Computed values

Ga2TeS (Fmmm)
functional: DFT-r2SCAN
average volume per atom: 25.5 Å3/atom

BN (boron nitride) (No. 42), -2% uniaxial strain along [001]
functional: rev-vdW-DF2
average volume per atom: 8.8 Å3/atom
experimental value: unstrained BN (F-43m): volume = 5.91 Å³/atom (diffraction)

Sb3B5N8 (Pmm2), at 1 GPa
functional: DFT (LDA)
average volume per atom: 11.9 Å3/atom

Ag$_{2}$CdIn$_{2}$S$_{5}$ (No. 156)
functional: PBE+D3(BJ)
average volume per atom: 25.5 Å3/atom